Simulation summary

PBEsol+D3(BJ) predicts that Ba2ZnBi2 (Ibam, orthorhombic) (biaxially strained by -1.5% in the (010) plane) has a volume of 33.8 Å3/atom. In experiments on unstrained Ba2ZnBi2 (Ibam), the volume is 36.96 Å³/atom (200 K, diffraction).
PBE+D3(BJ) gives H3InO3 (P2_1/c, monoclinic) a volume of 9.6 Å3/atom.
SevenNet-0 (machine-learned potential) predicts that Sr2TiSnO6 (I4/m) has a volume of 13.0 Å3/atom.
GGA-PBEsol gives In4Ga3AlN8 (P3m1, trigonal) (biaxially strained by -0.5% in the (11-20) plane) a volume of 13.2 Å3/atom.
LDA+U+SOC predicts that half-Heusler TiCoSb has a volume of 15.7 Å3/atom.
GGA-PBE gives rock-salt LiBr a volume of 21.1 Å3/atom. As measured, it has a volume of 20.81 Å³/atom (diffraction).
GGA-PBE gives BaMnGe (P4/nmm, tetragonal) a volume of 29.6 Å3/atom. Measurements on BaMnGe (P4/nmm) find a volume of 26.73 Å³/atom (diffraction).
GGA-PBE gives Mn2PI (R-3m, rhombohedral) a volume of 20.2 Å3/atom.
GGA-PBE gives Lu2NiB2 (P4/mbm) a volume of 14.1 Å3/atom.
PET-OMAD-S (machine-learned potential) predicts that NaNbS2 (P6_3/mmc, hexagonal) (biaxially strained by -3% in the (10-10) plane) has a volume of 16.8 Å3/atom. Experiment gives unstrained NaNbS2 (P63/mmc) a volume of 17.81 Å³/atom (diffraction).
PET-OMat-S (machine-learned potential) gives Co (I-43m, cubic) a volume of 11.0 Å3/atom. Experiment gives Co (Fm-3m) a volume of 11.13 Å³/atom (291 K, diffraction).
PET-MAD-S 1.6 (machine-learned potential) predicts that Sn3GeO8 (Immm) (+0.75% uniaxial strain along [010]) has a volume of 11.5 Å3/atom.
CHGNet 0.3.0+D3(BJ) (machine-learned potential) predicts that hexagonal CdS has a volume of 25.3 Å3/atom. In experiments on it, the volume is 25.12 Å³/atom (diffraction).
MEAM (force field) predicts that AlN (uniaxial strain ∥ [11-20]: -1.5%) has a volume of 10.4 Å3/atom. Experiment gives unstrained AlN (P63mc) a volume of 10.43 Å³/atom (diffraction).
GGA-PBEsol gives RuAs (Pnma, orthorhombic) a volume of 15.0 Å3/atom.
r²SCAN gives LiF (uniaxial strain ∥ [001]: -1%) a volume of 8.1 Å3/atom. In experiments on unstrained LiF (Fm-3m), the volume is 8.17 Å³/atom (diffraction).
revPBE gives PdPtTe2 (P-3m1, trigonal) (P = 1 GPa) a volume of 22.8 Å3/atom.
PET-OMAD-S (machine-learned potential) predicts that 4H-ZnS (P6_3mc, hexagonal) (initial symmetry P63mc, configuration 1) has a volume of 19.2 Å3/atom. As measured, it has a volume of 19.81 Å³/atom (4-layer polytype, diffraction).
GGA-PBEsol gives Ru4Cu3Al3 (C2/m, monoclinic) (biaxially strained by +3% in the (001) plane) a volume of 13.1 Å3/atom.
GGA-PBEsol predicts that Al2B2N3P (Cm, monoclinic) has a volume of 10.7 Å3/atom.
LDA predicts that InGa3O6 (Cm, monoclinic) has a volume of 10.7 Å3/atom.
SevenNet-0 (machine-learned potential) predicts that BaPbZr2O6 (Pmm2, orthorhombic) (biaxially strained by -3% in the (001) plane) has a volume of 15.1 Å3/atom.
PBE+rVV10L gives Ti2CSi (R-3m) (at 2 GPa) a volume of 12.9 Å3/atom.
GFN1-xTB (tight binding) predicts that diamond-cubic Ge (Fd-3m) (at 8 GPa) has a volume of 22.3 Å3/atom. In the lab, Ge (Fd-3m) at ambient pressure shows a volume of 22.63 Å³/atom (diffraction).
GGA-PBEsol gives zinc-blende SnC a volume of 15.9 Å3/atom.
GGA-PBE predicts that Li2RhPtGa4 (R-3m, rhombohedral) has a volume of 14.5 Å3/atom.
PET-OMAD-S (machine-learned potential) predicts that RhAuPb4 (I422) (-1.6% uniaxial strain along [110]) has a volume of 23.3 Å3/atom.
GGA-PBE predicts that cubic Rb2Se (biaxially strained by +0.8% in the (110) plane) has a volume of 45.0 Å3/atom. In the lab, unstrained Rb2Se (Fm-3m) shows a volume of 42.97 Å³/atom (diffraction).
GGA-PBEsol gives Ga2Al2SnO8 (C2/m, monoclinic) (biaxially strained by +2% in the (100) plane) a volume of 11.4 Å3/atom.
LDA gives As4SeO (Pc) (at 2 GPa) a volume of 18.2 Å3/atom.
PET-MAD-S 1.6 (machine-learned potential) gives PbHgSe2 (P3m1, trigonal) a volume of 34.6 Å3/atom.
PBE+U predicts that spinel CoNi2O4 (Fd-3m, cubic) has a volume of 10.1 Å3/atom.